Simulation summary

formula	symmetry	system	measured	theory	remark	result
C14 HfAl₂	-	-	density = 7.532 g/cm³ (X-ray)	r2SCAN meta-GGA	-	density 7.53 g cm⁻³; signed distance to the hull of all other phases (positive above) -50 meV/atom; cohesion energy 5.03 eV atom⁻¹; DOS at EF 0.28 per eV per atom
γ-lithium metaborate	-	-	LiBO2 (P21/c): optical gap = 7.56 eV (vacuum-UV transmission cutoff)	HSE06 hybrid DFT	-	computed band gap Eg 9.2 eV
LaNi4Sn2	P42/mnm	-	-	r2SCAN meta-GGA	-	enthalpy of formation -0.2 eV atom⁻¹
thallium bismuth oxide (TlBiO₂)	C2/c	-	-	r2SCAN+rVV10	-	computed smallest valence-to-conduction band separation at the same k-point 2.24 eV
Ho2RuPt	P4/mmm	-	-	r2SCAN meta-GGA	-	enthalpy of formation -0.9 eV atom⁻¹
GaSb–AlSb alloy (25% AlSb) doped with Zn to 10^20.53 cm⁻³ and grown at 700 °C at anion share 1	-	-	-	VASP (PBEsol with hybrid band edges)	in holes, at the solubility limit	log10 of the doping limit in cm⁻³ 20.38
Sn-doped Al₂₄Ga₂₀B₄N₄₈ under −1% strain	-	-	-	HSE (32% exact exchange)	-	E − E(unstrained binaries) 179 meV per cation
barium magnesium bismuth antimonide (Ba₃Mg₆Bi₅Sb)	P3m1	-	-	a search for surface states (r2SCAN)	-	computed portion of the bandgap spanned by surface states 0.00 eV; computed in-gap extent of occupied surface states above the bulk VBM 0.00 eV; computed extent of unoccupied surface states into the band gap 0.00 eV
zirconium osmium palladium arsenide (Zr₂OsPdAs₂)	P2₁/m	-	-	DFT (PBEsol)	-	magnetization M 0.0 μB per atom
NaCuO2	C2/m	-	-	DFT (PBEsol)	-	enthalpy of formation -1.0 eV atom⁻¹
zeolitic AlAsO₄ (IZA code LAU) under 3 bar at 380 K	-	Cl₂ only	-	VASP (PBE-TS)	-	heat of adsorption (−ΔH_ads) 44.2 kJ/mol; barrier to molecular transport through the crystal 2.55 RT
MgPdPt intermetallic	Cmmm	-	-	r2SCAN meta-GGA	-	density 11.68 g cm⁻³; signed distance to the hull of all other phases (positive above) 26 meV/atom; cohesion energy 4.46 eV atom⁻¹; DOS at EF 0.47 per eV per atom
Si(111) surface with 2/3 ML of H and 1/3 ML of I at a strain of +0.7%	-	-	-	DFT (PBEsol)	-	grafting energy (ΔE_graft) -0.264 eV per site
mercury beryllium oxide (HgBeO₂)	P4₂/mmc	-	-	r2SCAN+rVV10	-	computed band gap Eg 2.6 eV
H|Si4Ge2|H at +0.5% strain with 4×10¹² electrons per cm²	-	-	-	r2SCAN meta-GGA	-	bandgap Stark shift -227 meV
lead aluminum oxide (Pb₂Al₂O₅)	C2	-	-	HSE06 hybrid DFT	-	volume per atom 17 Å3/atom